Computed values

When IrIn$_2$ (Fddd) (-3% (001) biaxial strain) is calculated with PET-MAD-S 1.6 (machine-learned potential), the volume is 19.3 Å³ per atom. When Mn3Pt5 (P2/m) (-0.5% biaxial strain in the (001) plane) is calculated with HISS, the density of states within about 0.4 eV of the Fermi level is 0.328 states/eV per atom and the largest spin moment on one atom is 4.392 μB. We ran PBE0 on normal spinel Mg$_2$SnO$_4$ and found that its theoretical band gap is 4.43 eV. When Mg$_3$CrO$_6$ (R3) (constrained to the Mg$_3$MoO$_6$ lattice) is calculated with PBEsol+DMFT, the largest lasting moment of a d shell in the paramagnet is 0.021 μB and the largest instantaneous moment of a d shell is 1.715 μB. We ran DFT-HSE06 on SrSiF$_6$ (R-3) and found that its theoretical smallest direct gap is 9.539 eV. When MgLaNi2In2 (P-3m1) is calculated with LAK, the density of states within about 0.2 eV of the Fermi level is 0.734 states/eV per atom. We ran SevenNet-0 (machine-learned potential) on Ti$_5$MoCo$_4$ (P4/mmm) and found that its volume is 13.7 Å³ per atom. When C$_2$Si$_3$ (Imma) (under 4.5 GPa pressure) is calculated with DFT-HSE06 (remark: doubtful), the density of states within about 0.2 eV of the Fermi level is 0.104 states/eV per atom. When ScPt2Cd (P4/mmm) is calculated with DFT-PBEsol, the volume is 16.8 Å³ per atom. We ran DFT-PBEsol on Fe$_2$Pt$_7$ (P-31m) (+1% [0001] uniaxial strain) and found that its energy relative to the unstrained cell is 1.365 meV/atom and its uniaxial stress, positive in tension is 2.889 GPa. We ran DFT-HSE06 on Y$_2$Sc$_2$BiSe$_3$ (Cmmm) (constrained to the Y$_2$Sc$_2$BiTe$_3$ lattice) and found that its density of states within about 0.2 eV of the Fermi level is 0.468 states/eV per atom. When Bi3CrNbO9 (P21) is calculated with PBE+U, the volume is 13.7 Å³ per atom. We ran evGW0@r2SCAN on Y6ScInN8 (P2/m) (+0.8% uniaxial strain along [100]) and found that its theoretical band gap is 1.09 eV. When Pb$_2$HgS$_2$I$_2$ (C2/m) is calculated with DFT-HSE06, the theoretical smallest direct gap is 2.889 eV. When unstrained ZrO2 (monoclinic, P21/c) is measured, the smallest direct gap is 5.3 eV (electron energy loss spectroscopy). We ran DFT-PBEsol on polar orthorhombic ZrO$_2$ ((010) plane strained biaxially by +3%, remaining dimensions unchanged) and found that its theoretical smallest direct gap is 3.922 eV. We ran HSEsol on NdCu2GeP (#107) and found that its theoretical band gap is 0.00 eV. We ran HSE06@PBE on KBe$_2$BO$_3$H$_2$ (R32) and found that its theoretical smallest direct gap is 6.439 eV. We ran OFR2 on Pt$_2$Ni$_3$B$_2$ (C2/m) and found that its volume is 10.4 Å³ per atom. We ran DFT-HSE06 on Cu$_9$Zn$_2$Ge (P4/mmm) and found that its lowest optical phonon at the zone centre (negative if imaginary) is 87.22 cm⁻¹. When unstrained CuGaSe2 (chalcopyrite, I-42d) is measured, the band gap is 1.68 eV (300 K). We ran DFT-HSE06 on chalcopyrite CuGaSe$_2$ (+2.4% shear deformation between [110] and [001]) and found that its theoretical smallest direct gap is 1.357 eV, its energy relative to the unstrained cell is 1.675 meV/atom and its shear stress is 1.016 GPa. We ran DFT-r2SCAN on UPtIn (P-62m) (+1.5% biaxial strain in the (10-10) plane) and found that its density of states within about 0.2 eV of the Fermi level is 0.957 states/eV per atom, its spin polarisation near the Fermi level is 54.06 % and its largest spin moment on one atom is 2.393 μB. In experiments on UAsSe (P4/nmm), the saturation moment per atom is 0.43 μB (4.2 K, spontaneous moment from easy-axis magnetisation). When UAsSe (P4/nmm) is calculated with DFT (LDA), the net moment is 0.71 μB per atom. We ran DFT-HSE06 on CaHF (P4$_2$22) and found that its theoretical band gap is 4.64 eV. We ran DFT-HSE06 on wolframite InTaO4 (P2/c) and found that its theoretical smallest direct gap is 5.491 eV. When In$_2$ZnTe$_2$ (P2$_1$/m) is calculated with SCAN+rVV10, the density of states within about 0.2 eV of the Fermi level is 0.304 states/eV per atom. We ran MACE-MPA-0 (machine-learned potential) on Ti$_6$Al$_2$O (P-3m1) and found that its volume is 15.1 Å³ per atom. We ran DFT-PBEsol on Y$_2$Pt$_2$In (P4/mbm) (+1.5% (001) biaxial strain) and found that its volume is 21.7 Å³ per atom. Experiment gives unstrained SnO (P4/nmm) a band gap of 0.7 eV. When SnO (Pca21) (+3% uniaxial strain along [100], other dimensions held) is calculated with rev-vdW-DF2, the theoretical band gap is 1.69 eV. We ran DFT-PBEsol on Pd$_6$InSb (P4/mmm) and found that its volume is 15.7 Å³ per atom. In experiments on unstrained Ti4AlN3 (P63/mmc), the band gap is 0 eV (a metal, no gap). When Ti4AlN3 (P63/mmc) (+1.8% shear strain between [1-100] and [11-20]) is calculated with DFT-HSE06, the theoretical band gap is 0.00 eV. We ran DFT-PBEsol on TiRhCoZn (F-43m) and found that its density of states within about 0.2 eV of the Fermi level is 0.192 states/eV per atom, its mean Fermi velocity is 3.822 10⁵ m/s, its shear modulus (Hill average) is 89.02 GPa, its Young's modulus (Hill average) is 233.8 GPa, its elastic constant C11 is 298.1 GPa and its elastic constant C12 is 163.6 GPa. When Mg$_3$Nb$_6$O$_{11}$ (P-3m1) (-2.25% (0001) biaxial strain) is calculated with DFT-HSE06, the theoretical smallest direct gap is 1.677 eV, the energy relative to the unstrained cell is 15.59 meV/atom and the mean in-plane stress, positive in tension is -9.346 GPa.